First-principles data

With DFT (PBE), we obtain for tetragonal TaVO₅ (space group I4mm) an average volume per atom of 17.1 Å³ per atom. Experiment gives TaVO5 (Pnma) a volume of 16.19 Å³/atom (diffraction).
Calculations on Pt3Zn3Sn2 (space group Pmm2) with DFT (PBEsol) yield an average volume per atom of 16.8 Å³ per atom.
With PET-OMat-S (machine-learned potential), we obtain for CoZnO2 (space group P3m1) (+2.4% biaxial strain in the (0001) plane) an average volume per atom of 12.7 Å³ per atom.
With GFN1-xTB (tight binding), we obtain for cubic In₄AsN₃ (space group P-43m) an average volume per atom of 19.4 Å³ per atom.
With r2SCAN meta-GGA, we obtain for B2 PtAl (space group Pm-3m) (+1.5% biaxial strain in the (001) plane) an average volume per atom of 14.4 Å³ per atom.
Calculations on 4H-Ag (started as P63/mmc) with PET-OMAD-S (machine-learned potential) yield an average volume per atom of 16.6 Å³ per atom. Experimentally, it has a volume of 18.04 Å³/atom (diffraction).
With PET-OMAD-S (machine-learned potential), we obtain for Ag4HfS4 (space group I-42m) an average volume per atom of 22.1 Å³ per atom.
Calculations on ZrMoN2 (space group R-3m) (-1.5% biaxial strain in the (10-10) plane) with PET-OMat-S (machine-learned potential) yield an average volume per atom of 10.9 Å³ per atom.
Calculations on Nb2O5 (space group Cmmm) (-1.2% uniaxial strain along [100]) with SevenNet-l3i5 (machine-learned potential) yield an average volume per atom of 14.4 Å³ per atom. When unstrained Nb2O5 (C2/c) is measured, the volume is 11.91 Å³/atom (diffraction).
With r2SCAN meta-GGA, we obtain for orthorhombic Ti₄VCN₄ (space group Immm) (-1% biaxial strain in the (001) plane) an average volume per atom of 9.3 Å³ per atom.
With DFT (PBEsol), we obtain for monoclinic Pd₂CoNiGe₂Si₂ (space group Pm) an average volume per atom of 13.8 Å³ per atom.
With MACE-MPA-0 (machine-learned potential), we obtain for hexagonal Hf₃Si₃N₈ (space group P-6) an average volume per atom of 13.4 Å³ per atom.
With MACE-MPA-0 (machine-learned potential), we obtain for tetragonal Rb₂PdCl₄ (space group P4/mmm) an average volume per atom of 35.4 Å³ per atom.
Calculations on monoclinic ZrNbO₄ (space group P2₁/m) with DFT (PBEsol) yield an average volume per atom of 10.7 Å³ per atom.
Calculations on orthorhombic LiSrV₂O₆ (space group Cmmm) with PBE+U yield an average volume per atom of 11.1 Å³ per atom.
Calculations on rhombohedral ordered Mg₀.₅Zn₀.₅O (space group R-3m) (-0.75% uniaxial strain along [0001]) with DFT (PBEsol) yield an average volume per atom of 9.5 Å³ per atom.
With MACE-MPA-0 (machine-learned potential), we obtain for orthorhombic ordered SnHf₀.₅Ti₀.₅O₃ (space group Amm2) an average volume per atom of 14.2 Å³ per atom.
Calculations on cubic Nb₃Ge (space group Pm-3m) with r2SCAN meta-GGA yield an average volume per atom of 17.1 Å³ per atom. Measurements on Nb3Ge (Pm-3n) find a volume of 17.25 Å³/atom (diffraction).
With DFT (PBEsol), we obtain for trigonal ordered Cd₀.₅Zn₀.₅S (space group P3m1) (-3.6% uniaxial strain along [0001]) an average volume per atom of 21.6 Å³ per atom.
Calculations on trigonal Au₉Ag₂CuIn₃ (space group P3m1) with rev-vdW-DF2 yield an average volume per atom of 20.2 Å³ per atom.
Calculations on cubic Ti₄CN₃ (space group Pm-3m) (at 10 GPa) with r2SCAN meta-GGA yield an average volume per atom of 9.3 Å³ per atom.
With DFT (PBEsol), we obtain for W2IrPt (space group Pmm2) (+3% uniaxial strain along [010]) an average volume per atom of 15.1 Å³ per atom.
With DFT (PBE), we obtain for orthorhombic HfSiO₄ (space group Ima2) (-1% uniaxial strain along [100]) an average volume per atom of 25.3 Å³ per atom. In the lab, unstrained HfSiO4 (I41/amd) shows a volume of 10.73 Å³/atom (diffraction).
With DFT (PBE), we obtain for PdCoSi2 (space group P4mm) an average volume per atom of 12.9 Å³ per atom.
Calculations on monoclinic ordered CdMnSe₀.₅Te₁.₅ (space group Cm) (+3% biaxial strain in the (001) plane) with DFT (PBEsol) yield an average volume per atom of 31.1 Å³ per atom.
Calculations on trigonal HfSeTe (space group P3m1) with PBE+D3(BJ) yield an average volume per atom of 26.5 Å³ per atom.
With vdW-DF-cx, we obtain for 2H-MoTe₂ (space group P6₃/mmc) (-1% uniaxial strain along [11-20]) an average volume per atom of 25.3 Å³ per atom. When unstrained MoTe2 (P63/mmc) is measured, the volume is 24.96 Å³/atom (diffraction).
Calculations on hexagonal Mn₆PtAl₂ (space group P-62m) (at 5 GPa) with PET-OMat-S (machine-learned potential) yield an average volume per atom of 12.4 Å³ per atom.
Calculations on In5P3AsSb (space group R3m) with r2SCAN meta-GGA yield an average volume per atom of 28.1 Å³ per atom.
With DFT (PBE), we obtain for rhombohedral TiHfCN (space group R3m) (+1.5% uniaxial strain along [0001]) an average volume per atom of 11.1 Å³ per atom.
With MEAM (force field), we obtain for Mg7Li (space group P-6m2) an average volume per atom of 22.8 Å³ per atom.
With DFT (PBEsol), we obtain for Ta5Mo3 (space group R32) an average volume per atom of 17.1 Å³ per atom.